Simulation summary

With HSE06, we obtain for TlPSSe2 (Immm, #71) a calculated min. direct gap of 2.154 eV.

With r2SCAN+D3(BJ), we obtain for Mg3AsCl3 (Pm-3m, #221) a calculated min. direct gap of 2.910 eV.

With HISS, we obtain for Ga8As5Sb3 (R3m) a calculated min. direct gap of 0.453 eV.

Calculations on ZnCd2MgSe4 (Pm, #6) (under an applied pressure of 1 GPa) with LDA yield a calculated min. direct gap of 0.936 eV.

Calculations on BiYAg2Te4 (P2/m, #10) (lattice fixed to that of Na2YBiTe4) with r²SCAN yield a calculated min. direct gap of 0.837 eV.

With HSE06, we obtain for SnPdLuLi (F-43m, #216) (lattice fixed to that of LiLuNiSn) a calculated min. direct gap of 1.255 eV.

Calculations on CdNaKSiS2Se2 (P1, #1) with HISS yield a calculated min. direct gap of 3.545 eV.

Calculations on ScI3 (R-3, #148) (under biaxial strain of -1.5% in the (0001) plane) with rVV10 yield a calculated min. direct gap of 2.044 eV.

With HSE06, we obtain for sinoite (Si2N2O) (under biaxial strain of +0.8% in the (100) plane) a calculated min. direct gap of 6.516 eV.

With r2SCANh, we obtain for Zn2CdCaS4 (Amm2, #38) ([100] axis strained uniaxially by +1.5%) a calculated min. direct gap of 2.792 eV.

With MN12-SX, we obtain for VTl3O4 (Imm2, #44) ([100] axis strained uniaxially by -1.5%) a calculated min. direct gap of 3.760 eV.

With evGW0@r2SCAN, we obtain for wurtzite BeTe (under biaxial strain of -0.75% in the (11-20) plane) a calculated min. direct gap of 3.992 eV. When unstrained BeTe (zinc blende, F-43m) is measured, the smallest direct gap is 4.1 eV (300 K, optical reflection).

Calculations on InGa5P4As2 (P1) with r2SCAN+SOC yield a calculated min. direct gap of 1.404 eV.

Calculations on GaInN2 (Cm, #8) with evGW0@PBEsol yield a calculated min. direct gap of 1.290 eV. Measurements on In0.5Ga0.5N (alloy, wurtzite, P63mc) find a band gap of 1.75 eV (film, 295 K, optical absorption).

With r²SCAN, we obtain for AlAuO2 (P6_3/mmc, #194) (lattice fixed to that of AuRhO2) a calculated min. direct gap of 2.601 eV.

Calculations on Ga7P2As5 (R3m, #160) with HISS yield a calculated min. direct gap of 2.161 eV and a reciprocal of the direction-averaged inverse hole effective mass of 0.183 m0.

With HISS, we obtain for AlIn3P3Sb (R3m, #160) (under +2.25% shear between [0001] and [11-20]) a calculated min. direct gap of 0.566 eV, an energy difference ΔE with respect to the unstrained lattice of 1.378 meV per atom and a shear stress of 0.754 GPa.

With GLLB-SC, we obtain for chalcopyrite AlAgS2 (I-42d, #122) ([001] axis strained uniaxially by +1%) a calculated min. direct gap of 3.758 eV. Measurements on unstrained AlAgS2 (chalcopyrite, I-42d) find a band gap of 3.13 eV.

Calculations on Sr2SeH2 (I4/mmm, #139) with HSE06 yield a calculated min. direct gap of 3.222 eV.

Calculations on Al4P3Sb (Amm2, #38) with LC-ωPBE yield a calculated min. direct gap of 5.381 eV.

With DSH, we obtain for MgBaPF (P4/nmm, #129) a calculated min. direct gap of 3.005 eV.

With revM06, we obtain for Sc2Sr2O5 (C2/m, #12) (lattice fixed to that of Ba2Sc2O5) a calculated min. direct gap of 6.279 eV.

With B1WC, we obtain for Ag2MgGeSe4 (I-4, #82) ([100] axis strained uniaxially by +0.8%) a calculated min. direct gap of 1.513 eV, an energy difference ΔE with respect to the unstrained lattice of 0.126 meV per atom and a σ (uniaxial, tension positive) of 0.223 GPa.

With GW (G0W0 from r2SCAN), we obtain for AlGa2PAs2 (P3m1, #156) ((0001) biaxial strain, ε∥ = +1.5%, ε⊥ = 0) a calculated min. direct gap of 1.988 eV.